Calculated properties

- fcc Au, -2.4% axial strain in the [110] direction: DFT-LDA (remark: doubtful: the k-mesh, or the interpolation on it, may be too coarse) energy relative to the unstrained cell 3.237 meV/atom, uniaxial stress, positive in tension -3.415 GPa
- CrPt12Zn3 (P4/mmm): HSE06 hybrid DFT density of states within about 0.4 eV of the Fermi level 0.574 states/eV per atom, spin polarisation near the Fermi level 3.62 %, largest spin moment on one atom 3.036 μB
- monoclinic Nb12O29: r2SCAN meta-GGA density of states within about 0.4 eV of the Fermi level 0.177 states/eV per atom
- RuLiSi2O6 (R3, No. 146): SOGGA volume 8.4 Å³ per atom
- VInO4 (I41/a, No. 88): r2SCAN meta-GGA electron effective mass 1.15 electron masses
- wurtzite MgS (P63mc), started as wurtzite: HSE06 hybrid DFT computed smallest direct gap 4.538 eV
- Ga2InTeSe2 (P3m1, No. 156), at 1 GPa: HSE06+D3 computed band gap 0.92 eV
- C3H6NSb (C2/c, No. 15), at 3 GPa: BEEF-vdW volume 10.8 Å³ per atom; vs observed: C3H6NSb (C2/c) at ambient pressure: volume 12.48 Å³/atom (173 K, diffraction)
- InMo3O9 (P6mm, No. 183): PBEsol+SOC density of states within about 0.4 eV of the Fermi level 0.315 states/eV per atom, largest spin moment on one atom 0.211 μB, largest orbital moment on one atom, in size 0.031 μB
- Cd2AgCu3Si2Se4Te4 (C2, No. 5): HSE12s computed band gap 1.14 eV
- WHg3N4 (I-42m, No. 121): r2SCAN meta-GGA volume 16.2 Å³ per atom
- Ni7PtMnFe3 (Pmmm, No. 47): HSE12s (remark: doubtful: the cell isn't fully relaxed) magnetic moment 1.78 μB per atom
- CsScTe2 (Ama2), on the lattice of CsAlTe2: DFT (PBEsol) shear modulus (Hill average) 4.10 GPa, Young's modulus (Hill average) 10.52 GPa, Poisson's ratio (Hill average) 0.281, longitudinal speed of sound in a polycrystal 1.821 km/s, transverse speed of sound in a polycrystal 1.005 km/s
- Cu4PtPd3 (P4/mmm, No. 123), P4/mmm-type order, 33% pairs of dissimilar atoms: OFR2 density of states within about 0.4 eV of the Fermi level 1.138 states/eV per atom
- Cu5Co (C2/m, No. 12), constrained to the CoNi5 lattice: MS2 density of states within about 0.2 eV of the Fermi level 0.352 states/eV per atom, spin polarisation near the Fermi level -15.52 %, largest spin moment on one atom 1.656 μB
- C4H11NO2 (P21/c), at 4.5 GPa: r2SCAN+D3(BJ) change in volume -18.86 %